DFT results

Zn3BeS4 [I-42m] was studied in r²SCAN+rVV10, where its cell volume per atom equals 18.0 A^3/atom. Within DFT-r2SCAN, CuFeO2 [Pna2_1] is found to have a computed E_g (direct) of 1.01 eV. Mn3Co4Ga [P4/mmm] was studied in DFT-r2SCAN, where its maximum magnetic moment on an individual atom equals 3.07 μ_B, its net magnetization equals 1.54 T, its absolute DOS spin polarization at E_F equals 79 % and its min(E_non-FM) − E_FM equals 26 meV per magnetic atom. Within DFT-PBE, Zr4V8N7 [Cmm2] is found to have a heat of formation of -1.14 eV per atom. TlSbP2Se6 [P2_1] was studied in r²SCAN+rVV10, where its crystallographic density D_x equals 5.29 g/cm^3, its decomposition energy (negative if stable) equals -18 meV/atom and its atomisation energy per atom equals 3.11 eV per atom. LuAlF6 [P312] was studied in DFT-r2SCAN, where its heat of formation equals -4.08 eV per atom. Within DFT-r2SCAN, Zn2NiMn3O8 [C2/m] is found to have a maximum magnetic moment on an individual atom of 3.27 μ_B, a net magnetization of 0.72 T, an absolute DOS spin polarization at E_F of 100 % and a min(E_non-FM) − E_FM of -15 meV per magnetic atom. TlCu2VO4 [P4_2/nmc] was studied in DFT-r2SCAN, where its cell volume per atom equals 17.0 A^3/atom. Within r²SCAN+rVV10, NaCl-type GaN is found to have a heat of formation of -0.27 eV per atom. When GaN (P63mc) is measured, the formation enthalpy is -130 kJ/mol (a quantity whose measured values have been debated). SrPt3Zn2 [P6/mmm] was studied in DFT-r2SCAN, where its cell volume per atom equals 18.1 A^3/atom. Within HSE06 with spin-orbit coupling, BaAgSb [P6_3/mmc] is found to have a computed bandgap of 0.35 eV. ScBeP [I4_1md] was studied in DFT-r2SCAN, where its compression modulus equals 123 GPa.